{"compound": "Na3SbS3", "space_group": "R3c", "method": "PET-OMAD-S (machine-learned potential)", "volume per atom [Å³/atom]": 22.5}
{"compound": "Co21Ti2B6", "space_group": "Fm-3m", "method": "GGA-PBE", "volume per atom [Å³/atom]": 9.8}
{"compound": "CuSO3", "space_group": "P2_1/m", "method": "MACE-MPA-0+D3(BJ) (machine-learned potential)", "volume per atom [Å³/atom]": 12.2}
{"compound": "antifluorite Rb2Se", "space_group": "Fm-3m", "system": "at 4 GPa", "method": "LDA", "volume per atom [Å³/atom]": 33.7, "experimental value": "Rb2Se (Fm-3m) at ambient pressure: volume = 42.97 Å³/atom (diffraction)"}
{"compound": "gray arsenic", "space_group": "R-3m", "method": "PET-OMat-S (machine-learned potential)", "volume per atom [Å³/atom]": 22.6, "experimental value": "volume = 21.52 Å³/atom (299 K, diffraction)"}
{"compound": "GaAg6Sb", "space_group": "Pmm2", "system": "uniaxial strain ∥ [100]: -2.25%", "method": "r²SCAN", "volume per atom [Å³/atom]": 18.2}
{"compound": "ZnCdS2", "space_group": "Ima2", "method": "Stillinger-Weber (force field)", "volume per atom [Å³/atom]": 22.2}
{"compound": "CuPt-ordered AlInP2", "system": "-1.5% (0001) biaxial strain", "method": "PBEsol+D3(BJ)", "volume per atom [Å³/atom]": 21.8}
{"compound": "Hf2ZrGeO8", "space_group": "P2", "method": "GGA-PBEsol", "volume per atom [Å³/atom]": 13.1}
{"compound": "HfZr3", "space_group": "Pm-3m", "method": "GGA-PBEsol", "volume per atom [Å³/atom]": 22.1}
{"compound": "InGaAl2O6", "space_group": "R3", "method": "SevenNet-0 (machine-learned potential)", "volume per atom [Å³/atom]": 10.1}
{"compound": "NbHfSr2O6", "space_group": "P4/mmm", "method": "rSCAN", "volume per atom [Å³/atom]": 13.6}
{"compound": "lithium sulfide", "space_group": "Fm-3m", "system": "at a pressure of 4 GPa", "method": "PET-MAD-S 1.6 (machine-learned potential)", "volume per atom [Å³/atom]": 14.1, "experimental value": "Li2S (Fm-3m) at ambient pressure: volume = 15.62 Å³/atom (diffraction)"}
{"compound": "scandium aluminate", "space_group": "Cm", "method": "GGA-PBEsol", "volume per atom [Å³/atom]": 10.7, "experimental value": "ScAlO3 (Pnma): volume = 9.30 Å³/atom (293 K, diffraction)"}
{"compound": "Hg5Se2Te3", "space_group": "R3m", "method": "GGA-PBEsol", "volume per atom [Å³/atom]": 33.1}
{"compound": "In2CaSi2", "space_group": "P4mm", "system": "+2% (001) biaxial strain", "method": "GGA-PBEsol", "volume per atom [Å³/atom]": 27.8}